DFT results

ScIn5S9 in No. 185, carriers: electrons by HSE06 with spin-orbit coupling where it matters, over all directions => electron band mass 0.52 m_0
Y8Pt8O27 in Cm by r²SCAN => net spin moment 0.00 Bohr magnetons per atom
Ag3SbTe4 in No. 121, (001) facet by r²SCAN => E_surf 0.22 J m-2
Cu7S3Cl4 in No. 146, (11-20) facet by r²SCAN => E_surf 0.26 J m-2
Cs3TaSb8 in No. 5, (110) facet by r²SCAN (remark: may be polar) => E_surf 0.16 J m-2
Ag2ZnSnTeS3 in Cm by HSE06 => theoretical minimum direct band gap 0.90 eV
LiGe in No. 63 by r²SCAN => mean atomic volume 18.3 Å3/atom; vs lab value: LiGe (I41/a): volume = 17.23 Å³/atom (293 K, diffraction)
1:2 ordered perovskite barium magnesium niobate by Meep, on r2SCAN with the gap of HSE06 => extinction ratio of the wire-grid polariser at a wavelength of 193 nm 37.3 dB, wire-grid polarizer transmittance at 193 nm 25 %
BaGaBi in No. 156 by r²SCAN => bulk modulus 35 GPa
CsAl2I6F in No. 205 by r²SCAN => density ρ 3.39 g/cm^3, decomposition energy ΔE_d (compound minus competing phases) 39 meV/atom, cohesive energy of the solid 3.03 eV atom⁻¹
antimony telluride in No. 62, temperature: 600, carriers: electrons, doping: 19 by AMSET, without screening, in r2SCAN with spin-orbit coupling => n-type carrier mobility at 600 K computed with AMSET 64 cm2/V·s, S (AMSET, n_e = 10¹⁹ cm⁻³, T = 600 K) -295 μV/K
Li2In2TeS3 in C2 by r2SCAN+rVV10 => density ρ 3.93 g/cm^3, decomposition energy ΔE_d (compound minus competing phases) 20 meV/atom, cohesive energy of the solid 3.54 eV atom⁻¹
Pt5SbSe3 in No. 7, (102) facet by r²SCAN => E_surf 0.92 J m-2
WTc in No. 131, (201) facet by r²SCAN => E_surf 3.22 J m-2
Cu6BeAl in No. 225 by r²SCAN => bulk modulus 153 GPa
ZnGa4ON4 in No. 156 by r²SCAN => lattice contribution to the thermal conductivity at room temperature, maximized over direction (Boltzmann equation, r2SCAN functional) 83.72 W/m·K
Y4RhAl12 in Im-3m by isotropic Eliashberg theory in r2SCAN => T_c (isotropic Migdal–Eliashberg) 0.0 K
Ba2NiTeO6 in No. 164 by r2SCAN+U => density ρ 6.71 g/cm^3, decomposition energy ΔE_d (compound minus competing phases) -39 meV/atom
NdAg2Zn2(AsO4)3 in I41/acd by r²SCAN => density ρ 6.11 g/cm^3
RbPrCdS3 in Cmcm by HSE06 (remark: 4f levels left out) => theoretical minimum direct band gap 3.44 eV
calcium orthostannate in No. 26, (101) facet by r²SCAN => E_surf 1.30 J m-2
RuBeSi in No. 43, (100) facet by r²SCAN => electron work function 4.55 eV
Na3Ni2SbO6 in No. 12 by r2SCAN+U => mean atomic volume 10.8 Å3/atom
Hf2TiO6 in No. 60 by r²SCAN => density ρ 8.10 g/cm^3, decomposition energy ΔE_d (compound minus competing phases) 23 meV/atom